DFT results

According to MS2, rhodochrosite (manganese carbonate) (R-3c) has a volume of 10.2 Å^3/atom. As measured, it has a volume of 10.29 Å³/atom (295 K, diffraction). According to vdW-DF-cx, LuLa3Se6 (Pnnm) has a volume of 26.4 Å^3/atom. As measured, it has a volume of 26.68 Å³/atom (193 K, diffraction). According to r²SCAN+rVV10, ilmenite NaBiO3 (R-3) has a volume of 14.1 Å^3/atom. In the lab, NaBiO3 (R-3) shows a volume of 14.31 Å³/atom (diffraction). According to r²SCAN+D3, Sn2ZnNa2S6 (Fdd2) has a volume of 25.0 Å^3/atom. When it is measured, the volume is 25.28 Å³/atom (293 K, diffraction). According to DFT (LDA), rock-salt holmium nitride has a volume of 13.6 Å^3/atom. In the lab, it shows a volume of 14.44 Å³/atom (diffraction). At the vdW-DF-cx level, L21 VRu2Si shows a volume of 12.7 Å^3/atom. According to r²SCAN+D3, CrPdO2 (R-3m) has a volume of 11.0 Å^3/atom. According to DFT-r2SCAN, NbSe3 (P21/m) has a volume of 22.6 Å^3/atom. As measured, it has a volume of 21.24 Å³/atom (diffraction). According to MACE-MPA-0 (a learned potential that was trained on PBE), at its own relaxed structure and not DFT's, AuLa (Pnma) has a volume of 27.9 Å^3/atom. At the DFT-r2SCAN level, distorted-rutile niobium dioxide (I4_1/a) shows a volume of 11.7 Å^3/atom. In experiments on it, the volume is 11.59 Å³/atom (diffraction). According to BEEF-vdW, foordite (tin niobate) has a volume of 13.6 Å^3/atom. Measurements on it find a volume of 12.87 Å³/atom (diffraction). According to DFT-PBE, HfAu2 (I4/mmm) has a volume of 18.8 Å^3/atom. At the DFT-r2SCAN level, alpha-vanadium pentoxide (Pmmn) shows a volume of 12.7 Å^3/atom. As measured, it has a volume of 12.91 Å³/atom (diffraction). At the BEEF-vdW level, KBaB5O9 (P21/c) shows a volume of 13.0 Å^3/atom. Experiment gives it a volume of 12.29 Å³/atom (296 K, diffraction). According to OFR2, BiSeI (Pnma) has a volume of 32.7 Å^3/atom. Experimentally, it has a volume of 32.34 Å³/atom (293 K, diffraction). At the RPBE level, potassium metavanadate (Pbcm) shows a volume of 18.6 Å^3/atom. In experiments on it, the volume is 15.87 Å³/atom (diffraction). According to HSEsol, SnZnLi2Se4 (Pc) has a volume of 24.2 Å^3/atom. When it is measured, the volume is 24.45 Å³/atom (296 K, diffraction). At the DFT-PBE level, rock-salt strontium selenide shows a volume of 31.3 Å^3/atom. When it is measured, the volume is 30.23 Å³/atom (diffraction). According to revPBE+D3, hexagonal FeGe (P6/mmm) has a volume of 13.8 Å^3/atom. Measurements on FeGe (P213) find a volume of 12.89 Å³/atom (diffraction). At the r²SCAN+rVV10 level, orthorhombic ZnGeN2 (Pna21) shows a volume of 11.3 Å^3/atom. When ZnGeN2 (Pna21) is measured, the volume is 11.40 Å³/atom (diffraction). According to PET-OMATPES (a learned potential that was trained on r²SCAN), at its own relaxed structure and not DFT's, L12 trinickel aluminide has a volume of 10.9 Å^3/atom. At the SCAN level, matlockite-type SrClF (P4/nmm) shows a volume of 19.4 Å^3/atom. In the lab, SrClF (P4/nmm) shows a volume of 19.74 Å³/atom (diffraction). At the PBE+D3 level, filled skutterudite Fe4LaSb12 shows a volume of 21.9 Å^3/atom. At the optB86b-vdW level, cubic Laves phase Ru2La shows a volume of 18.7 Å^3/atom. Experimentally, it has a volume of 19.05 Å³/atom (diffraction).